Computed values

[r²SCAN] argyrodite Li6PO5Br, neutral phosphorus vacancy (V_P), simulation box of 52 atoms: calculated largest energy gap near the Fermi level = 4.037 eV, calculated highest occupied to lowest unoccupied eigenvalue gap = 0.000 eV
[r²SCAN] Nb2O5 [C2/m]: calculated largest energy gap near the Fermi level = 3.030 eV, calculated highest occupied to lowest unoccupied eigenvalue gap = 3.030 eV; vs expt.: Nb2O5 (amorphous): band gap 3.4 eV
[HSE06] wurtzite-derived zinc silicon nitride, arsenic-on-silicon substitution (As_Si), 1 in every 8 substituted: calculated largest energy gap near the Fermi level = 2.600 eV, calculated highest occupied to lowest unoccupied eigenvalue gap = 1.146 eV, total magnetic moment per cell = 1 μ_B, max. atomic spin moment m_s = 0.244 μ_B
[r2SCAN+rVV10] TlRbClBr [P4/mmm, no. 123], neutral thallium vacancy (V_Tl), simulation box of 32 atoms: calculated largest energy gap near the Fermi level = 3.319 eV, calculated highest occupied to lowest unoccupied eigenvalue gap = 0.000 eV
[HSE06] HgZnSe2 [P3m1], neutral Hg interstitial, 48-atom cell: calculated largest energy gap near the Fermi level = 0.587 eV, calculated highest occupied to lowest unoccupied eigenvalue gap = 0.587 eV
[PBEsol] rock-salt aluminum nitride, molybdenum-on-aluminum substitution (Mo_Al), 1 in every 27 substituted (remark: doubtful): calculated largest energy gap near the Fermi level = 1.352 eV; vs expt.: undoped AlN (wurtzite, P63mc): band gap 6.23 eV
[HSE06] ordered GaP0.6As0.4 [Imm2, no. 44], neutral phosphorus vacancy (V_P) (site 2 of 2), simulation box of 50 atoms: calculated largest energy gap near the Fermi level = 0.480 eV, calculated highest occupied to lowest unoccupied eigenvalue gap = 0.403 eV, total magnetic moment per cell = 1 μ_B, max. atomic spin moment m_s = 0.185 μ_B; vs expt.: undoped GaP0.6As0.4 (alloy, F-43m): band gap 2.1 eV (300 K)
[HSE06] ordered Sc0.5Al0.5N [P2/m, no. 10], neutral scandium vacancy (V_Sc) (site 2 of 3), simulation box of 32 atoms (remark: doubtful: the moment doesn't fit the electron count, so bands are partly filled on this k-mesh): calculated largest energy gap near the Fermi level = 1.300 eV, calculated highest occupied to lowest unoccupied eigenvalue gap = 0.000 eV, total magnetic moment per cell = 2.75 μ_B, max. atomic spin moment m_s = 0.634 μ_B
[HISS] Cs4AuHCl2 [P2/m], I substituting for Cl (site 1 of 2), 1 in 8: calculated largest energy gap near the Fermi level = 3.606 eV, calculated highest occupied to lowest unoccupied eigenvalue gap = 3.606 eV
[HSE06] Zn2MgTe3 [P21, no. 4], calcium-on-magnesium substitution (Ca_Mg), 1 in every 4 substituted: calculated largest energy gap near the Fermi level = 2.368 eV, calculated highest occupied to lowest unoccupied eigenvalue gap = 2.368 eV
[HSE06] V3SrO7 [Pmmn, no. 59], gold-on-vanadium substitution (Au_V) (10-fold site), 8.33% Au doping (remark: doubtful): calculated largest energy gap near the Fermi level = 0.917 eV, calculated highest occupied to lowest unoccupied eigenvalue gap = 0.917 eV, total magnetic moment per cell = 6 μ_B, max. atomic spin moment m_s = 1.036 μ_B
[HSE06] SnPb3SeTe3 [R3m, no. 160], iodine-on-tellurium substitution (I_Te) (site 1 of 3), 1 in every 12 substituted: calculated largest energy gap near the Fermi level = 0.666 eV, calculated highest occupied to lowest unoccupied eigenvalue gap = 0.000 eV